LDA run on TiIrO4(100) surface (space group Cmmm), t_film = 12.7 Å finished: D(E) averaged from about 0.2 eV below to about 0.2 eV above EF = 0.456 states/eV per atom
HSE03 run on ordered Si0.5Ge0.5 (space group P3m1) finished: calculated E_gap = 1.04 eV [measured: Si0.5Ge0.5 (alloy, amorphous): optical gap 1.43 eV (film, hydrogenated a-Si,Ge:H, about 50 at.% Ge, magnetron sputtered, Tauc plot)]
LDA run on cupric oxide (CuO) (space group P4_2/mmc) finished: mean atomic volume = 10.3 Å3/atom [measured: CuO (C2/c): volume 10.13 Å³/atom (diffraction)]
rev-vdW-DF2 run on Hf3Ti3Mo2N4 (space group C2) (remark: doubtful: it includes the strain energy of another functional's geometry) finished: Ti3MoN2–Hf3MoN2 mixing energy (Imm2 endmembers as reference) = 10.24 meV atom⁻¹
rev-vdW-DF2 run on ZnCuSn6O8 (space group I4mm) finished: D(E) averaged from about 0.4 eV below to about 0.4 eV above EF = 0.147 states/eV per atom, near-EF spin polarization = -3.35 %, largest atomic spin magnetic moment = 0.173 Bohr magnetons, CuSn3O4–ZnSn3O4 mixing energy (P4mm endmembers as reference) = 7.298 meV atom⁻¹
r2SCAN run on ScTlS2 (space group P63/mmc) finished: calculated max. energy gap near EF = 1.206 eV, calculated E_gap (HOMO-LUMO) = 1.206 eV [measured: band gap 1.51 eV (optical)]
r2SCAN run on Na6MgO4 (space group P6_3mc), neutral magnesium vacancy defect, 44-atom host supercell finished: net magnetic moment of the simulation cell (spin only) = 2 Bohr magnetons, largest atomic spin magnetic moment = 0.632 Bohr magnetons
PBEsol run on Y3BiO4Cl4, isolated sheet finished: mean nearest-neighbor separation = 2.481 Å, thickness d from the bottommost to the topmost atom = 5.251 Å, length of lattice vector a = 5.321 Å, mean interatomic distance between bismuth and its 4 nearest neighbouring atoms = 2.264 Å, mean interatomic distance between yttrium and its 4 nearest neighbouring atoms = 2.207 Å
LDA run on GeSb2Te4 (space group R3m), neutral Ge vacancy, 28-atom cell, from the pure elements finished: ΔEf = 0.92 eV
HSE06@PBE run on ordered InTe0.5Se0.5 (space group R3m), isolated sheet, 1L nanosheet (remark: doubtful) finished: conduction band minimum below the vacuum level = 3.87 eV
PBE0@PBE run on In2GaAl2As5 (space group Cm), neutral gallium-on-aluminum antisite defect (site 2 of 2), 30-atom host supercell finished: calculated max. energy gap near EF = 1.523 eV, calculated E_gap (HOMO-LUMO) = 1.523 eV
MACE-MPA-0 (machine-learned potential) run on ScAlCTe (space group R3m) finished: mean atomic volume = 21.3 Å3/atom